DFT results

* (100)-oriented Al1 Ir2 Sc1 surface (Fm-3m, No. 225): GGA-PBEsol vacuum work function 4.20 eV
* Hf1 O6 Sn2 (P42/mnm, No. 136), temperature: 300: Boltzmann equation in PET-MAD, on a structure that the potential relaxed and DFT didn't average phonon thermal conductivity at 300 K from Boltzmann transport with an ML potential 25.30 W/m-K, phonon thermal conductivity in the direction of highest conductivity at 300 K from Boltzmann transport calculations with an ML potential 26.61 W/m-K, phonon thermal conductivity κ_ph in the direction where it is lowest, from the Boltzmann equation with an ML potential at 300 K 24.65 W/m-K, lattice thermal conductivity anisotropy ratio κ_max/κ_min at 300 K (BTE, machine-learned potential) 1.08, mean phonon thermal conductivity κ_ph at 300 K for isotopically pure material (Boltzmann transport, machine-learned force field) 26.01 W/m-K, MLIP-BTE average phonon linewidth normalized by frequency at 300 K 0.89 %
* cobalt thiogallate (I-4, No. 82): r²SCAN B_0 51 GPa
* Be2 C2 Nb1 (P-3m1, No. 164): r²SCAN mass density 5.19 g/cm3, energy relative to competing phases 66 meV/atom, atomisation energy per atom 6.20 eV atom⁻¹, electronic density of states at the Fermi level N(E_F) 0.21 per eV per atom
* Ba1 Cd1 Ge1 S4 (Ama2, No. 40): r²SCAN+rVV10 (remark: without LO-TO splitting) maximum zone-center phonon frequency (no LO-TO splitting) 414 cm⁻¹
* cuprous sulfate (Fddd, No. 70), temperature: 600, bands: hse06, carriers: holes, doping: 19: perturbation theory (r²SCAN+U) ε_∞ used in AMSET 3.4
* corundum-type indium sulphide: evGW0 calculated E_gap 1.62 eV; vs experimental value: In2S3 (beta, tetragonal, I41/amd): band gap 2.0 eV (single crystal, optical absorption)
* Ga3GeSbAs2 (Imm2), (110) surface: r²SCAN+rVV10 surface energy σ 0.86 J/m2
* Sc3P2S (P63/mmc): r²SCAN mass density 3.40 g/cm3, energy relative to competing phases 21 meV/atom, atomisation energy per atom 5.51 eV atom⁻¹, electronic density of states at the Fermi level N(E_F) 0.25 per eV per atom
* MgTiAs2O6 (P3m1): r²SCAN piezoelectric d coefficient for hydrostatic loading 5.8 pC/N, minimum principal converse piezoelectric coefficient d with the field along the polar axis 0.9 pC/N, largest shear piezoelectric strain constant 10.7 pC/N, largest squared coupling factor of the thickness-shear mode 1.7 %
* rhombohedral BiI3 (R-3): r²SCAN+D4 lowest Γ-point optical vibrational wavenumber 34 cm⁻¹, maximum phonon frequency ω_max at Γ (with NAC) 149 cm⁻¹, lowest principal static relative permittivity 5.74
* Al5 La2 Pd4 (Fmmm, No. 69): r²SCAN B_0 104 GPa
* Cd2 O3 Zn1 (Imm2, No. 44): HSE06 with spin-orbit coupling where it matters, over all directions average electron effective mass 0.19 m₀
* Ca1 Pt4 Sn12 (Im-3, No. 204): r²SCAN average interband ε_2 from 800 to 2500 nm 58.0, mean absorption cross section per unit volume of a small sphere in water at wavelengths from 700 to 1350 nm 5.1 μm² per μm³, mean absorption cross section per unit volume of a small sphere in water at wavelengths from 400 to 700 nm 13.8 μm² per μm³
* quaternary Heusler VMnCoAl (F-43m): HSE06 calculated E_gap 1.17 eV
* Ag3 Cu1 Ge2 Si2 Te12 Zn4 (P1, No. 1): r²SCAN B_0 28 GPa